{"compound": "α-tin monotelluride", "method": "LDA", "cell volume per atom [Å³ per atom]": 30.1, "lab value": "SnTe (Fm-3m): volume 31.11 Å³/atom (diffraction)"}
{"compound": "B2 LuAu", "space_group": "Pm-3m", "method": "PBE", "cell volume per atom [Å³ per atom]": 22.0, "lab value": "volume 21.35 Å³/atom (diffraction)"}
{"compound": "galena (lead sulphide)", "system": "at 4 GPa", "method": "LAK", "cell volume per atom [Å³ per atom]": 26.6, "lab value": "PbS (Fm-3m) at ambient pressure: volume 25.91 Å³/atom (150 K, diffraction)"}
{"compound": "TiWAlC", "space_group": "P6₃mc", "method": "MACE-MPA-0 (machine-learned potential)", "cell volume per atom [Å³ per atom]": 13.4}
{"compound": "gamma titanium aluminide", "method": "PET-OMat-S (machine-learned potential)", "cell volume per atom [Å³ per atom]": 16.2}
{"compound": "SrCu2Sb2", "space_group": "P-3m1", "method": "PET-MAD-S 1.6 (machine-learned potential)", "cell volume per atom [Å³ per atom]": 24.8}
{"compound": "B2 cobalt aluminide", "system": "-1% uniaxial strain along [001]", "method": "optB86b-vdW", "cell volume per atom [Å³ per atom]": 11.3}
{"compound": "L12 TiPd3", "space_group": "Pm-3m", "method": "LDA", "cell volume per atom [Å³ per atom]": 14.1, "lab value": "volume 13.94 Å³/atom (diffraction)"}
{"compound": "TiTaCu₂", "space_group": "P6̄m2", "method": "PBE", "cell volume per atom [Å³ per atom]": 15.2}
{"compound": "B1 lithium bromide", "method": "PBE", "cell volume per atom [Å³ per atom]": 20.9, "lab value": "volume 20.81 Å³/atom (diffraction)"}
{"compound": "CuZn2O3", "space_group": "I4/mmm", "method": "PBEsol", "cell volume per atom [Å³ per atom]": 9.6}
{"compound": "potassium lanthanum sulfide", "space_group": "R3̄m", "system": "at 4.5 GPa", "method": "PBEsol", "cell volume per atom [Å³ per atom]": 25.7, "lab value": "KLaS2 (R-3m) at ambient pressure: volume 28.79 Å³/atom (300 K, diffraction)"}
{"compound": "wurtzite boron phosphide", "system": "+2% biaxial strain in the (0001) plane", "method": "PBEsol", "cell volume per atom [Å³ per atom]": 12.0, "lab value": "unstrained BP (F-43m): volume 11.77 Å³/atom (diffraction)"}
{"compound": "C40 vanadium disilicide", "space_group": "P6₄22", "method": "PBEsol", "cell volume per atom [Å³ per atom]": 12.5, "lab value": "volume 12.82 Å³/atom (diffraction)"}
{"compound": "spinel zinc indate", "space_group": "Fd3̄m", "method": "PET-OMAD-S (machine-learned potential)", "cell volume per atom [Å³ per atom]": 12.7}
{"compound": "NaCl-type scandium arsenide", "method": "r2SCAN", "cell volume per atom [Å³ per atom]": 20.6, "lab value": "volume 20.39 Å³/atom (diffraction)"}